First-principles data

According to CHGNet 0.3.0 (machine-learned potential), Ba3 Fe1 O9 Ta2 (P3̄m1, no. 164) (+1.5% (0001) biaxial strain) has a volume of 14.6 Å³ per atom.
At the PBEsol level, Co1 Fe14 Pd1 (I4/mmm, no. 139) shows a volume of 11.4 Å³ per atom.
According to r2SCAN, Ti2GeAs3 (P-4m2) has a volume of 16.7 Å³ per atom.
At the PBEsol level, Cd2 Ge1 Se4 (Aem2, no. 39) (remark: doubtful: it relaxed to a cell whose proportions differ from the given one's by over 8%) shows a volume of 25.9 Å³ per atom.
At the HSE06 level, Ba2 Hf1 O1 S3 (Immm, no. 71) (+0.5% (001) biaxial strain) shows a volume of 24.1 Å³ per atom.
At the SevenNet-l3i5 (machine-learned potential) level, Cu4 Gd1 Sc1 (P2₁/m, no. 11) shows a volume of 16.9 Å³ per atom.
At the PBEsol level, tetragonal pentamolybdenum trisilicide ([110] axis strained uniaxially by +0.75%) shows a volume of 14.1 Å³ per atom. Measurements on unstrained Mo5Si3 (I4/mcm) find a volume of 14.17 Å³/atom (diffraction).
At the PBEsol level, MoWSi4 (P4/nmm) shows a volume of 13.3 Å³ per atom.
According to HSE06, Al3 Ge3 Ir2 Rh4 (Pmmm, no. 47) has a volume of 13.7 Å³ per atom.
At the rVV10 level, Fe4 Hf3 Sn1 (R3̄m, no. 166) shows a volume of 15.5 Å³ per atom.
At the r2SCAN+D3(BJ) level, SbPS (P4/nmm) shows a volume of 19.6 Å³ per atom.
At the r2SCAN level, LaYSc2O6 (P4/mmm) shows a volume of 13.0 Å³ per atom.
According to CHGNet 0.3.0 (machine-learned potential), Pt2Sn3 (P21/m) (+3% biaxial strain in the (010) plane) has a volume of 23.7 Å³ per atom. In the lab, unstrained Pt2Sn3 (P63/mmc) shows a volume of 21.08 Å³/atom (diffraction).
At the HSE06 level, Co2B (I4/mcm) (remark: doubtful) shows a volume of 8.7 Å³ per atom. Experiment gives Co2B (I4/mcm) a volume of 8.85 Å³/atom (diffraction).
At the PET-OMat-S (machine-learned potential) level, Cd4 Se7 Te1 Zn4 (P3m1, no. 156) shows a volume of 27.4 Å³ per atom.
At the PBEsol level, Ag1 In1 Sn2 Te4 (Imma, no. 74) (Imma site ordering, fraction of unlike pairs = 46%) shows a volume of 28.3 Å³ per atom.